Cs2Ni3Se4 (Fmmm) by PBE → E_f -0.66 eV per atom
CdCsLaTe3 (Cmcm, #63) by r²SCAN+rVV10 → theoretical density 5.40 g/cm^3, decomposition energy (negative if stable) -20 meV per atom, crystal binding energy relative to isolated atoms 3.68 eV per atom; vs measured: density = 5.404 g/cm³ (orthorhombic, calculated from X-ray cell)
ScCrF6 (P21/c) by r²SCAN+U → theoretical density 3.18 g/cm^3, decomposition energy (negative if stable) -2 meV per atom
AsSU (P4/nmm, #129), pH: 7 by a Pourbaix diagram (r²SCAN, with tabulated energies of ions and oxides) → ΔG_pbx (pH 7, 0 V) 0.72 eV per atom, proportion of atoms other than O and H forming aqueous or gaseous species at 0 V and pH 7 33 %, volume ratio of oxygen-containing solid products to the parent phase at pH 7 and 0 V 0.6
T2-Al2C2Mg by HSE06, on the structure from HSE06, of the electrons alone → refractive index n (HSE06) 2.668, birefringence at the HSE06 level 0.174
half-Heusler PdSbSc by r2SCAN → theoretical density 7.11 g/cm^3, crystal binding energy relative to isolated atoms 4.70 eV per atom
Ag2BaS2 (I4/mmm, #139) by HSE06 → atomic volume 22.8 Å^3/atom; vs measured: Ag2BaS2 (P-3m1): volume = 23.97 Å³/atom (diffraction)
Bi3Br2O4Tl (P4/mmm, #123) by r²SCAN+rVV10 → theoretical density 8.59 g/cm^3, decomposition energy (negative if stable) 0 meV per atom, crystal binding energy relative to isolated atoms 3.71 eV per atom
Ge3I8Y8 (P-1, #2) by r²SCAN+rVV10 → E_f -1.36 eV per atom
Cu2KSe4Ta (Ama2, #40) by r2SCAN → atomic volume 26.3 Å^3/atom; vs measured: volume = 25.52 Å³/atom (diffraction)
YAu (Cmcm) by PBE → E_f -0.91 eV per atom
BaO6SrTc2 (Fm-3m, #225) by r2SCAN → magnetic moment 0.00 Bohr magnetons per atom